At the RPA@r2SCAN level, CdHfSi₂O₇ (C2, monoclinic) shows a formation energy per atom of -2.96 eV/atom.

According to PBEsol, MnTe (P6₃/mmc, hexagonal) (remark: not the ground state) has a formation energy per atom of -0.01 eV/atom. Experimentally, MnTe (P63/mmc) has a formation enthalpy of -109 kJ/mol (at 298 K, from electromotive forces at 300–450 K).

At the r2SCAN level, Ta₅NbC₂As₂ (Amm2, orthorhombic) shows a formation energy per atom of -0.58 eV/atom.

According to LDA, Zn₄STe₃ (R3m, rhombohedral) has a formation energy per atom of -0.34 eV/atom.

At the HSE06 level, Nb6MnMg (Pm-3) shows a formation energy per atom of 0.38 eV/atom.

At the PBEsol level, CrV2Te4 (C2/m) shows a formation energy per atom of -0.26 eV/atom.

At the MS0 level, TaW3S4Se4 (Imm2) (remark: doubtful: it includes the strain energy of another functional's geometry) shows a formation energy per atom of -0.68 eV/atom.

According to MACE-MPA-0 (machine-learned potential), NaGaGeSe₄ (I-4, tetragonal) has a formation energy per atom of -0.63 eV/atom.

At the r2SCAN+rVV10 level, Hf₃PdNi₂ (P4/mmm, tetragonal) shows a formation energy per atom of -0.46 eV/atom.

At the rev-vdW-DF2 level, In₂B₂N₃P (R3m, rhombohedral) shows a formation energy per atom of -0.03 eV/atom.

At the HSE06 level, Fe₃Co₄Ni₃ (P3m1, trigonal) (remark: doubtful: it includes the strain energy of another functional's geometry) shows a formation energy per atom of 0.01 eV/atom.

According to PBEsol+D3, Ga₂In₄As₃Sb₃ (P3m1, trigonal) (remark: doubtful: it includes the strain energy of another functional's geometry) has a formation energy per atom of -0.09 eV/atom.

At the r2SCAN level, HfTiNbGe (P4mm, tetragonal) shows a formation energy per atom of -0.38 eV/atom.

According to BEEF-vdW, Sr₄Se₃ (R-3m, rhombohedral) (remark: doubtful: it includes the strain energy of another functional's geometry) has a formation energy per atom of -1.78 eV/atom.

At the r2SCAN level, Nb₂Ag (Fmmm, orthorhombic) shows a formation energy per atom of 0.09 eV/atom.

At the PET-OMat-S (machine-learned potential) level, Sc₄SiS₄ (Cc, monoclinic) shows a formation energy per atom of -1.38 eV/atom.

According to RPA@r2SCAN, V4Ni (Fmmm) has a formation energy per atom of -0.06 eV/atom.

According to r2SCAN, TiNi2Al5 (Cm) has a formation energy per atom of -0.37 eV/atom.

At the r2SCAN level, Sc₄RhAu₂Ga (R-3m, rhombohedral) shows a formation energy per atom of -0.86 eV/atom.

According to rMS-RPBEl, PdFe₂Te₄ (C2/m, monoclinic) (remark: doubtful: it includes the strain energy of another functional's geometry) has a formation energy per atom of -0.15 eV/atom.

At the optB88-vdW level, VCuGa₂ (P4/mmm, tetragonal) shows a formation energy per atom of -0.11 eV/atom.

According to r2SCAN, MgSnGeO₅ (C2/c, monoclinic) has a formation energy per atom of -2.10 eV/atom.

At the HSE06 level, Pt₃SSe₃Te₂ (Cm, monoclinic) (remark: doubtful: it includes the strain energy of another functional's geometry) shows a formation energy per atom of -0.44 eV/atom.

At the WC level, Cd₅S₂SeTe₂ (I4mm, tetragonal) (remark: doubtful: it includes the strain energy of another functional's geometry) shows a formation energy per atom of -0.35 eV/atom.

At the PBEsol level, Sn₃Te₄ (C2/m, monoclinic) shows a formation energy per atom of -0.24 eV/atom.

According to PBEsol, HfTaGe (I4/mmm, tetragonal) has a formation energy per atom of -0.62 eV/atom.

At the r2SCAN level, LaMg5Ga2 (Immm) (remark: doubtful: it includes the strain energy of another functional's geometry) shows a formation energy per atom of -0.30 eV/atom.

At the mBEEF level, Cd₂Zn₂Se₃Te (C2, monoclinic) (remark: doubtful: it includes the strain energy of another functional's geometry) shows a formation energy per atom of -0.65 eV/atom.

At the MACE-MPA-0 (machine-learned potential) level, Hf₄Pd₂AgAu₅ (I4mm, tetragonal) (I4mm order with 40% unlike pairs) shows a formation energy per atom of -0.62 eV/atom.

According to vdW-DF-C09, KYNb₂O₆ (I-42m, tetragonal) has a formation energy per atom of -2.96 eV/atom.

According to rev-vdW-DF2, TiPt₂Se₆ (C2/m, monoclinic) has a formation energy per atom of -0.58 eV/atom.

At the r2SCAN level, Ta5VRhNi (P1) (P1 order with 50% unlike pairs) shows a formation energy per atom of -0.19 eV/atom.